Computed values

matlockite-type BaFI (P4/nmm) / GGA-PBEsol / static εr 9.7; vs measured: static permittivity = 8.8